Calculated properties

DFT-PBEsol gives B1 magnesium monosulfide a VRH shear modulus G of 54.98 GPa, an E$_{Hill}$ of 133.6 GPa, a stiffness matrix element C11 of 153.1 GPa, a stiffness matrix element C12 of 40.54 GPa and a stiffness matrix element C44 of 54.14 GPa.
MACE-MPA-0+D3(BJ) (machine-learned potential) predicts that rhombohedral TlNaSe$_2$ (space group R-3m) has a VRH shear modulus G of 16.36 GPa, an E$_{Hill}$ of 43.08 GPa, a stiffness matrix element C11 of 63.06 GPa, a stiffness matrix element C12 of 36.77 GPa, a stiffness matrix element C13 of 25.62 GPa and a stiffness matrix element C33 of 54.30 GPa.
DFT-PBEsol gives tetragonal GaIn$_2$N$_3$ (space group I4/mmm) a VRH shear modulus G of 110.2 GPa, an E$_{Hill}$ of 276.1 GPa, a stiffness matrix element C11 of 355.2 GPa, a stiffness matrix element C12 of 75.46 GPa and a stiffness matrix element C13 of 131.1 GPa.
Experimentally, InN (P63mc) has a C11 of 225 GPa (film, grazing-incidence inelastic x-ray scattering), a C13 of 108 GPa (film, grazing-incidence inelastic x-ray scattering) and a C33 of 265 GPa (film, grazing-incidence inelastic x-ray scattering). Experimentally, unstrained InN (P63mc) has a C12 of 104 GPa (298 K). DFT-PBEsol predicts that indium mononitride (InN) ((0001) biaxial strain, ε = +1.2%) has a VRH shear modulus G of 54.47 GPa, an E$_{Hill}$ of 142.9 GPa, a stiffness matrix element C11 of 207.2 GPa, a stiffness matrix element C12 of 97.30 GPa, a stiffness matrix element C13 of 83.13 GPa and a stiffness matrix element C33 of 202.0 GPa.
As measured, BN (F-43m) has a shear modulus of 405 GPa (cubic, polycrystal, 298 K), a Young's modulus of 850 GPa (cubic, polycrystal, bulk, 100 nm indent depth, nanoindentation), a C11 of 820 GPa (cubic, 298 K), a C12 of 190 GPa (cubic (c-BN)) and a C44 of 480 GPa (cubic). DFT-PBEsol predicts that zinc-blende boron nitride has a VRH shear modulus G of 388.5 GPa, an E$_{Hill}$ of 873.4 GPa, a stiffness matrix element C11 of 792.7 GPa, a stiffness matrix element C12 of 184.2 GPa, a stiffness matrix element C44 of 457.2 GPa and a frequency of the highest optical mode at Γ in the computed cell of 1073 cm⁻¹.
PET-OMAD-S (machine-learned potential) gives CuAu-type In$_{0.5}$Ga$_{0.5}$P a VRH shear modulus G of 34.26 GPa, an E$_{Hill}$ of 88.49 GPa, a stiffness matrix element C11 of 123.9 GPa, a stiffness matrix element C12 of 31.73 GPa, a stiffness matrix element C13 of 55.30 GPa and a stiffness matrix element C33 of 104.4 GPa.
When NbP (tetragonal non-centrosymmetric, I41md) at ambient pressure is measured, the C11 is 350 GPa (single crystal, 77 K, ultrasound pulse-echo) and the C33 is 270 GPa (single crystal, 77 K, ultrasound pulse-echo). DFT-PBEsol gives tetragonal niobium monophosphide (NbP) (space group I4$_1$md) (12 GPa) a VRH shear modulus G of 126.4 GPa, an E$_{Hill}$ of 324.9 GPa, a stiffness matrix element C11 of 413.0 GPa, a stiffness matrix element C12 of 217.9 GPa, a stiffness matrix element C13 of 176.0 GPa and a stiffness matrix element C33 of 327.1 GPa.
MACE-MPA-0 (machine-learned potential) gives CuRu3 (space group P-6m2) a VRH shear modulus G of 123.3 GPa, an E$_{Hill}$ of 318.6 GPa, a stiffness matrix element C11 of 465.1 GPa, a stiffness matrix element C12 of 168.2 GPa, a stiffness matrix element C13 of 156.5 GPa and a stiffness matrix element C33 of 410.6 GPa.